Simulation summary

| Crystal | Symmetry | System | experiment | Functional | Remark | Result |
|---|---|---|---|---|---|---|
| RbVI3 | P63/mmc | on the lattice of CsVI3 | - | PBEsol+SOC | - | calculated E_g 0.5 eV |
| hexagonal Y₃RhGa₃Si₂ | P-62m | - | - | DFT-r2SCAN | - | electron-phonon resistivity at 300 K 36 uOhm cm |
| rhombohedral Cd₄Zn₃S₆Se | R3m | P = 4 GPa | - | r²SCAN0 | - | volume 22 Å³ per atom |
| AlNbO4 | P21/c | on the lattice of ScNbO4 | - | RS-DDH | - | calculated E_g^dir 3.450 eV |
| α-GaN | - | +1% isotropic strain within the (10-10) plane | - | DFT-r2SCAN | - | ΔE vs. the undeformed cell 2.839 meV/atom; average in-plane stress (σ_xx + σ_yy)/2 (tensile > 0) 3.960 GPa |
| rhombohedral ordered In₀.₅Ga₀.₅As | R3m | - | - | DFT-r2SCAN | - | mass per unit volume 5.419 g cm⁻³; average nearest-neighbor distance ⟨d_NN⟩ 2.515 angstrom; cell parameter a 4.163 angstrom; unit-cell parameter c 40.97 angstrom; avg. NN distance at the As site (4 neighbors) 2.554 angstrom |
| orthorhombic Ca₂BiSb₂ | Immm | -2.4% isotropic strain within the (100) plane | - | DFT-HSE06 | - | calculated E_g 0.0 eV |
| cubic Rb₂Pt | Fm-3m | - | - | DFT (LDA) | - | formation energy from the elements 0.1 eV/atom |
| CuTl2PS2 | I-4m2 | - | - | DFT-r2SCAN | metallic, and in good metals electrons carry most of the heat; the lattice part leaves out scattering by electrons, so may be too high | lowest ω_opt(Γ) (< 0 if imaginary) 31.79 cm-1; mean phonon thermal conductivity κ_ph at a temperature of 300 K 4.673 W/m·K; in-plane (⊥ c) lattice thermal conductivity at 300 K 5.545 W/m·K; mean phonon thermal conductivity κ_ph at 300 K, excluding phonon-isotope scattering 4.691 W/m·K |
| ZnMoN2 | P63/mmc | - | - | DFT-r2SCAN | - | calculated E_g^dir 1.727 eV |
| hexagonal YPt₂Al₃ | P6/mmm | - | - | DFT (LDA) | - | lowest ω_opt(Γ) (< 0 if imaginary) 99.83 cm-1 |
| N | Cmcm | -1.5% uniaxial strain along [010] | N2 (Pa-3): optical gap 8.5 eV (film, 6 K, VUV absorption) | TM | - | calculated E_g^dir 7.506 eV |
| trigonal VTe₂ | P-3m1 | - | - | BEEF-vdW | doubtful: it relaxed to a cell whose proportions differ from the given one's by over 8% | formation energy from the elements -0.3 eV/atom |
| tetragonal WMoSn | I4/mmm | P = 1.5 GPa | - | DFT-r2SCAN | - | volume 19 Å³ per atom |
| cubic AlSb | - | - | band gap 1.6 eV (300 K) | DFT-PBEsol | - | calculated E_g 1.1 eV |
| WTlOI3Br | Cm | - | - | DFT-HSE06 | doubtful: it includes the strain energy of another functional's geometry | formation energy from the elements -0.8 eV/atom |
| B2 PdAl | Pm-3m | +1.2% isotropic strain within the (001) plane | - | SG4 | - | average DOS within approximately ±0.2 eV of the Fermi level 0.321 states/eV per atom; average band velocity magnitude at E_F 10.29 10⁵ m/s |
| CdPbSeTe | P3m1 | - | - | DFT-PBEsol | doubtful | average high-frequency dielectric constant 9.108; zero-frequency electronic refractive index (directional average) 3.018 |
| orthorhombic Zn₃SeTe₂ | Imm2 | - | - | DFT-r2SCAN | - | formation energy from the elements -0.6 eV/atom |
| monoclinic TiTe₂S | P2₁/m | - | - | r²SCAN+SOC | doubtful: it includes the strain energy of another functional's geometry | alloy formation enthalpy from the P21/m parent compounds TiS₃ and TiTe₃ 18.36 meV/atom |
| rhombohedral SrSnO₃ | R-3 | - | SrSnO3 (Pnma): volume 13.07 Å³/atom (diffraction) | DFT-HSE06 | - | volume 15 Å³ per atom |
| V3Ag4 | P6/mmm | on the lattice of V3Pd4 | - | HISS | - | calculated E_g 0.0 eV |
| trigonal Ti₃Ta₃C₄Si₂ | P3m1 | - | - | DFT-HSE06 | doubtful: it includes the strain energy of another functional's geometry | formation energy from the elements -0.9 eV/atom |
| MgZn3O4 | Pm | - | Mg0.25Zn0.75O (alloy, wurtzite, P63mc): band gap 3.8 eV (film, 300 K, optical absorption) | DFT-HSE06 | - | calculated E_g^dir 3.044 eV |
| tetragonal Ag₅Y | P4/mmm | - | - | optB88-vdW | doubtful: it includes the strain energy of another functional's geometry | formation energy from the elements -0.1 eV/atom |
| tetragonal BaNi₂P₂ | I4/mmm | +1.2% isotropic strain within the (001) plane | unstrained BaNi2P2 (I4/mmm): band gap 0 eV (a metal, no gap) | DFT-HSE06 | - | calculated E_g 0.0 eV |
| ZnSnSb2 | I-42d | +2.4% biaxial strain in the (001) plane | - | optPBE-vdW | - | volume 34 Å³ per atom |
| cubic NaCaP | F-43m | - | - | DFT (LDA) | - | Hill-averaged shear modulus G_H 25.46 GPa; Hill-averaged Young's modulus 63.76 GPa; c11 83.66 GPa; c12 22.46 GPa; c44 22.51 GPa |
| MgZrNi2 | Fm-3m | +0.75% shear strain between [001] and [110] | - | DFT-HSE06 | - | calculated E_g 0.0 eV |
| TiNi4Cu | F-43m | on the lattice of ScNi4Cu | - | DFT-PBEsol | doubtful | average DOS within approximately ±0.2 eV of the Fermi level 0.673 states/eV per atom |
| rhombohedral In₂Al₅As₄P₃ | R3m | +0.5% isotropic strain within the (0001) plane | - | DFT-PBEsol | - | ΔE vs. the undeformed cell 0.552 meV/atom; average in-plane stress (σ_xx + σ_yy)/2 (tensile > 0) 0.758 GPa |
| orthorhombic ordered Sc₀.₅In₀.₅N | Pmmn | P = 6 GPa | - | DD-RSH-CAM | - | calculated E_g 3.1 eV |